Computed values

rhombohedral RhInF₆ (No. 148) | r2SCAN+SOC | volume 13.1 Å³ per atom
L12 Cu₃Pd, at 3 GPa | r2SCAN meta-GGA | volume 12.2 Å³ per atom [measured: Cu3Pd (Pm-3m) at ambient pressure: volume = 12.56 Å³/atom (diffraction)]
tetragonal AlAgSiSe₄ (No. 82) | MS-B86bl | volume 25.5 Å³ per atom
InAl2NAs2 (Cm) | r2SCAN-L | volume 19.4 Å³ per atom
rhombohedral HgNa₂Cs₂As₂ (No. 166) | DFT-LDA (remark: doubtful) | hole mass (harmonic mean over directions) 1.241 m_e
trigonal Zn₄BeMgS₆ (No. 156) | r2SCAN meta-GGA | density 3.509 g/cm³ | mean distance to the nearest neighbour 2.285 Å | lattice constant a 3.781 Å | lattice constant c 18.62 Å | mean distance from the S site to its 4 nearest neighbours 2.321 Å
tetragonal PdNiTi₂La (No. 107) | MACE-MPA-0 (machine-learned potential) | volume 19.8 Å³ per atom
NiPSe3 (C2/m) | r2SCAN+rVV10 (remark: not the ground state) | lowest optical phonon at the zone centre (negative if imaginary) 80.36 cm⁻¹
hexagonal MoN₂ (No. 187), -2% biaxial strain in the (0001) plane | DFT (PBEsol) | volume 9.0 Å³ per atom
tetragonal BeMgGe₂P₄ (No. 82) | HSE06 hybrid DFT | computed band gap 1.93 eV
LaInCN2O2 (P3m1) | r2SCAN meta-GGA | density 5.278 g/cm³ | mean distance to the nearest neighbour 1.819 Å | lattice constant a 3.767 Å | lattice constant c 8.339 Å | mean distance from the In site to its 4 nearest neighbours 2.246 Å
orthorhombic Mo₂NbW₆Ta₃ (No. 71) | DFT (PBEsol) | volume 16.1 Å³ per atom
MgLiTe2 (Amm2) | HSE06 hybrid DFT | energy of formation -0.72 eV per atom
orthorhombic TiSi₃O₈ (No. 65) | r2SCAN meta-GGA | volume 8.4 Å³ per atom
tetragonal B₂PAs (No. 115), at 4 GPa | r2SCAN+D3(BJ) | computed band gap 1.26 eV
tetragonal Ta₂SrBaO₆ (No. 123) | DFT (PBEsol) | density of states within about 0.2 eV of the Fermi level 0.237 states/eV per atom | shear modulus (Hill average) 92.36 GPa | Young's modulus (Hill average) 239.7 GPa | elastic constant C11 403.5 GPa | elastic constant C12 93.27 GPa | elastic constant C13 95.67 GPa
ScGe (Cmcm), -0.8% biaxial strain in the (001) plane | DFT (PBEsol) | density of states within about 0.2 eV of the Fermi level 0.507 states/eV per atom | mean Fermi velocity 4.469 10⁵ m/s | energy relative to the unstrained cell 1.471 meV/atom | mean in-plane stress, positive in tension -1.712 GPa
orthorhombic Sc₄PSb₃ (No. 65) | r2SCAN meta-GGA | energy of formation -1.23 eV per atom
Ba2MgIn3 (Cm) | r2SCAN meta-GGA (remark: without LO-TO splitting) | top optical phonon 214 cm⁻¹
orthorhombic Ru₂N (No. 58), on the lattice of Ru2C | HSE06 hybrid DFT | computed band gap 0.00 eV
monoclinic Y₁₀PN (No. 10), +2% biaxial strain in the (001) plane | HSE06 hybrid DFT | density of states within about 0.4 eV of the Fermi level 1.023 states/eV per atom | energy relative to the unstrained cell 8.802 meV/atom | mean in-plane stress, positive in tension 2.247 GPa
rhombohedral Be₂RbBO₃F₂ (No. 155) | r2SCAN meta-GGA (remark: without LO-TO splitting) | top optical phonon 1305 cm⁻¹
hexagonal AlAu (No. 187) | N12 (remark: without LO-TO splitting) | top optical phonon 239 cm⁻¹
Pt2SSe2Te (P3m1) | optB86b-vdW | volume 22.1 Å³ per atom